{"compound": "MnNi", "space_group": "Amm2", "system": "+1% uniaxial strain along [010]", "method": "optB88-vdW", "cell volume per atom [Å³/atom]": 11.3, "experimental value": "unstrained MnNi (P4/mmm): volume = 11.89 Å³/atom (diffraction)"}
{"compound": "WMoS₂Te₂", "space_group": "P6̄m2, no. 187", "system": "-4.5% strain applied along the [11̄00] axis", "method": "LDA", "cell volume per atom [Å³/atom]": 19.6}
{"compound": "Ni2GeSi", "space_group": "P21/m", "system": "at 4 GPa", "method": "PET-MAD-S 1.6 (machine-learned potential)", "cell volume per atom [Å³/atom]": 12.3}
{"compound": "CdSiAs₂ (cadmium silicon arsenide)", "space_group": "R3m, no. 160", "system": "+2.4% biaxial strain parallel to (0001), zero out-of-plane strain", "method": "PBEsol", "near-Fermi-level density of states (DOS, window half-width ≈ 0.2 eV) [states/eV per atom]": 0.276, "strain energy [meV atom⁻¹]": 11.02, "avg. in-plane stress (+ = tension) [GPa]": 2.942}
{"compound": "SiGeC2", "space_group": "P-6m2", "system": "-2.25% biaxial strain in the (10-10) plane", "method": "HSE06", "remark": "doubtful: it includes the strain energy of another functional's geometry", "strain energy [meV atom⁻¹]": 10.73}
{"compound": "ZnCdPb₄O₆", "space_group": "Cm, no. 8", "method": "RPBE", "computed Eg (direct) [eV]": 1.822}
{"compound": "AuNi6Al", "space_group": "P4/mmm", "method": "revTPSS", "net magnetization [μB/atom]": 0.27}
{"compound": "YAlN₂", "space_group": "I4₁/amd, no. 141", "method": "LDA", "cell volume per atom [Å³/atom]": 11.5}